Formula, Symmetry, Case, Functional, Remark, Calculated bandgap [eV], experiment
ZnS, P3m1, "biaxial ε∥ = +0.8%, (0001) plane", r²SCAN-L, -, 2.41, "unstrained ZnS (zincblende, F-43m): band gap = 3.68 eV (300 K)"
Ga4P3As, P3m1, -, HSE06, -, 1.75, "GaP0.75As0.25 (alloy, F-43m): band gap = 2.12 eV (300 K, indirect, single-crystal epitaxial film, optical measurement)"
Mn₅Fe, Cmmm, -, PBEsol, doubtful, 0.00, -
ordered RbLiSe₀.₅Te₀.₅, P4mm, -, TPSSh, -, 3.10, -
CrSbF6, R-3, +1.5% shear strain between [1-100] and [0001], PBEsol, -, 1.54, -
C6H4ClNO2, P1, at 3 GPa, HSE06+D3(BJ), -, 3.98, -
RaPbWO₆, P312, -, HSE06, -, 2.53, -
ordered Mg₀.₇₅Zn₀.₂₅S₀.₂₅Te₀.₇₅, R3m, -, r²SCAN+D3(BJ)-ATM, -, 2.16, -
Sr₂SnTe₃, Immm, -, HSEsol, -, 1.52, -
Pb2AlTaO6, Fm-3m, on the lattice of Ba2AlTaO6, PBEsol, -, 2.63, -
ordered Ba₀.₅Sr₀.₅SnTe₂, P2/m, -, r2SCAN, -, 1.46, -
ordered In₀.₁₂₅Al₀.₈₇₅N, P3m1, -, HISS+SOC, -, 3.30, -
HfZrTiTe6, P312, -, HSE06+D3(BJ), -, 0.00, -
Nb₃Mo₃AgAl, R3, -, HSE06, -, 0.00, -
Si2Ge3C, Imm2, +1% biaxial strain in the (001) plane, LDA, -, 0.00, -
AuCuGa₂O₄, P6̄m2, under 8 GPa pressure, DD-r²SCANH, -, 1.92, -
ordered Ge₀.₂₅Si₀.₇₅, Pmn2₁, -, r2SCAN, -, 0.75, -
TiZrSe3Te, P3m1, -, HSE06, -, 0.00, -
Zr₄BiAs₃Se₄, Cm, -, HSE06, -, 0.00, -
YScO₃, R3c, -, DD-r²SCANH, -, 7.08, "YScO3 (phase not stated): band gap = 5.8 eV (film, co-sputtered on Ge)"
B11 TiCu, -, under +4.5% shear between [100] and [001], HSE06, -, 0.00, -
ordered In₀.₆₂₅Al₀.₃₇₅N, Cm, -, vdW-DF-cx, -, 0.65, -
SbN₉, R3̄, under 4 GPa pressure, HSE06+D3(BJ), -, 3.31, -
Ni₆FeSb, Cmmm, -, HSE06, -, 0.00, -
α′-Ag₃In, Pm3̄m, -, AM05, -, 0.00, -
c-TiS₂, -, -, CAM-B3LYP, -, 2.66, "TiS2 (1T, P-3m1): band gap = 0.17 eV"
CaMg₃Zn, I4mm, -, LAK, -, 0.00, -
ordered Ga₀.₂₅Al₀.₇₅As₀.₇₅Sb₀.₂₅, P3m1, "ε_biax = +2.4% in the (0001) plane, all other strains zero", HSE06, -, 0.73, -
InAlBAs₃, Cm, -, PBEsol, -, 0.28, -
TaAl, P4/nmm, -, HSE06, -, 0.00, "TaAl (phase not stated): band gap = 0 eV (metallic, no gap)"
Ga2O3, Pnma, -, HSE06, -, 3.36, "Ga2O3 (C2/m): optical gap = 4.92 eV (the energy of the lowest exciton, at an unstated temperature, by spectroscopic ellipsometry, on a single crystal)"
Mo₅Ir, Cmmm, -, r2SCAN, -, 0.00, -